Simulation summary

* Si₃GeAs₄O₂ in No. 1: DFT (PBEsol) cell volume per atom 20 Å³ per atom
* Co (cobalt), slab model of the (0001) surface, ~12 Å thick, outermost Co replaced by Ir: DFT (PBEsol) vacuum work function 5.5 eV
* GaAlNAs in No. 156: DFT (PBE) unit-cell parameter a 3.559 Å, c-axis lattice parameter 6.048 Å
* Hf3TiN4 in Pm-3m, neutral N vacancy (next to 4 Hf and 2 Ti), 32-atom cell, from the pure elements: DFT (PBEsol) (remark: doubtful: it includes the strain energy of another functional's geometry) E_f 3.5 eV
* Mn₄Si₃Ge in No. 146: DFT (PBEsol) formation energy per atom -0.5 eV/atom
* RbCdHg₃As₃ in No. 25: DFT (PBE) formation energy per atom 0.0 eV/atom
* SnSi₅ in No. 119, antimony on the tin site, site fraction 1/5: DFT (PBEsol) energy of substitution 0.4 eV
* TiS in P63/mmc, (10-10) surface, 5.6 Å film: DFT (r2SCAN) D(E) averaged from about 0.2 eV below to about 0.2 eV above EF 0.536 states/eV per atom
* rutile GeO2 in P42/mnm, F substituting for O, under -2% of biaxial strain in the (001) plane, 1 in 16: DFT (PBEsol) unit-cell parameter a 4.342 Å, c-axis lattice parameter 2.998 Å, mean distance between the dopant and its 3 nearest neighbours 2.047 Å, ΔV_atom/V_atom 2.539 %
* NaAsF₆ (sodium hexafluoroarsenate), slab model of the (001) surface, slab thickness of about 8 Å, indexed in the ordered cell, F atoms nearest the surface replaced with Br: hybrid DFT (HSE06) calculated band gap Eg 4.5 eV
* SnGe₂Se₂Te in No. 156: HSEsol calculated band gap Eg 0.6 eV
* SrGa2Al2 in C2/m: PET-OMat-S (machine-learned potential) (remark: without LO-TO splitting) highest optical phonon frequency at Γ 367 cm^-1
* Sc2SeTe2, sheet: HSE03 calculated band gap Eg 1.1 eV
* In₄TeSeS₂ in No. 6, nanosheet, number of layers: 1: r2SCAN+D4 (remark: doubtful) E_vac − E_VBM 5.9 eV
* LiCuBr₂ in No. 31, (100) facet, film thickness 8.0 Å: HSEsol calculated band gap Eg 3.7 eV
* GeBiSbTe₄ in No. 160, nanosheet, number of layers: 1: rev-vdW-DF2 electron affinity (EA) 4.4 eV
* HfTi₄N₅ in No. 166, neutral hydrogen interstitial defect, 40-site supercell, all Δμ = 0 relative to the elemental phases: DFT (r2SCAN) E_f 2.0 eV
* TiVSnS₆ in No. 8, nanosheet, number of layers: 1: PBE+D3(BJ) vacuum work function 5.9 eV
* A15 Nb₃Os in No. 223, neutral vacant osmium site, 32-atom simulation cell: DFT (PBEsol) D(E) averaged from about 0.4 eV below to about 0.4 eV above EF 0.776 states/eV per atom
* Na₂PdC₂ in No. 164, (112̄0) facet, film thickness 4.5 Å: DFT (r2SCAN) nearest-neighbor distance averaged over all atoms 1.871 Å, distance between the top and bottom atomic planes of the slab 2.339 Å, minimum atomic pair distance r_min 1.262 Å
* CdHgTe₂ in No. 156, neutral vacant cadmium site, 36-site supercell, all Δμ = 0 relative to the elemental phases: DFT (PBEsol) E_f 2.1 eV
* MoSeTe in No. 156, nanosheet, 2L: rev-vdW-DF2 E_vac − E_VBM 4.4 eV
* InAl2P3 in P3m1: hybrid DFT (HSE06) calculated widest DOS gap near the Fermi level EF 1.962 eV, calculated energy gap between occupied and unoccupied states 1.962 eV
* Ti₂OS₂ in No. 187, (112̄0) facet, film thickness 8.4 Å: SevenNet-l3i5 (machine-learned potential) surface formation energy 1.1 J m⁻²
* Pb₄S₂SeTe in No. 12, (100) facet, film thickness 7.0 Å: PW91 (remark: doubtful: it includes the strain energy of another functional's geometry) surface formation energy 0.5 J m⁻²
* Ta2O5 in Pmmn: vdW-DF-C09 calculated smallest direct gap 2.784 eV; vs expt.: Ta2O5 (Amm2): band gap 4.0 eV (powder, diffuse reflectance)
* beta-dichromium nitride, carbon on the nitrogen site (site 1 of 2), site fraction 1/9: DFT (r2SCAN) energy of substitution 1.0 eV
* ZrSiC₂ in No. 156, neutral vacant carbon site (next to 4 Zr), 32-site supercell, all Δμ = 0 relative to the elemental phases: MACE-MPA-0+D3(BJ) (machine-learned potential) E_f 0.0 eV
* B₂PN in No. 8: DFT (PBEsol) B0 238 GPa
* HfZrSe₂Te₂ in No. 6: PET-OMat-S (machine-learned potential) (remark: doubtful: it includes the strain energy of another functional's geometry) formation energy per atom -1.1 eV/atom
* ReRu₃ in No. 194, neutral vacant rhenium site, 24-atom simulation cell: DFT (PBE) D(E) averaged from about 0.4 eV below to about 0.4 eV above EF 0.894 states/eV per atom
* PdSi (palladium monosilicide) in No. 129: SCAN D(E) averaged from about 0.2 eV below to about 0.2 eV above EF 0.235 states/eV per atom, average Fermi velocity 7.423 10⁵ m/s